DFT results

Q: What does DFT (r2SCAN) give for cubic ordered Ga0.25In0.75N (P-43m)?
A: The theoretical bandgap energy is 0.28 eV.

Task: estimate the GW (G₀W₀@PBE) result for rutile-type ZrO2 (P42/mnm).
Answer: theoretical bandgap energy 5.05 eV
Measurements on ZrO2 (phase not stated) find a band gap of 5.8 eV.

Q: What does PBE+U give for rutile TiO2 (P42/mnm)?
A: The theoretical bandgap energy is 1.91 eV.
Experiment gives it a band gap of 3.05 eV (rutile).

Q: What does DFT-PBE give for hexagonal K5AgTe3 (P-62m)?
A: The theoretical bandgap energy is 1.17 eV.

Task: estimate the DFT (LDA) result for Al2O2Se (I4/mmm).
Answer: theoretical bandgap energy 0.00 eV

Task: estimate the DFT-PBEsol result for Cu2PbO2 (C2/c).
Answer: theoretical bandgap energy 0.46 eV
Measurements on it find a band gap of 1.7 eV (powder, optical measurement).

Q: What does HSE06@PBE give for orthorhombic GaAl2PAs2 (Imm2)?
A: The theoretical bandgap energy is 2.17 eV.

Task: estimate the DFT-PBEsol result for rhombohedral Ru2PdNi2Si10 (R3m).
Answer: theoretical bandgap energy 0.00 eV

Task: estimate the HSE06@PBE result for orthorhombic ordered Mg0.625Cd0.375Se (P222).
Answer: theoretical bandgap energy 2.65 eV

Task: estimate the HSE06@PBE result for KZnP (P63/mmc) (+2% biaxial strain in the (0001) plane).
Answer: theoretical bandgap energy 1.57 eV

Q: What does DFT-PBE give for rhombohedral Sn5Si9 (R3m) (+1.2% uniaxial strain along [11-20])?
A: The theoretical bandgap energy is 0.00 eV.

Q: What does HSE06@PBE give for trigonal lanthanum yttrium sulfide (P3m1) (+1% uniaxial strain along [11-20])?
A: The theoretical bandgap energy is 3.10 eV.
As measured, unstrained LaYS3 (P21/m) has a band gap of 2.0 eV (at an unstated temperature).